Q: What does SCAN give for kyawthuite (bismuth antimonate) (C2/c)?
A: The volume per atom is 13 Å3/atom.
Experimentally, it has a volume of 12.86 Å³/atom (293 K, diffraction).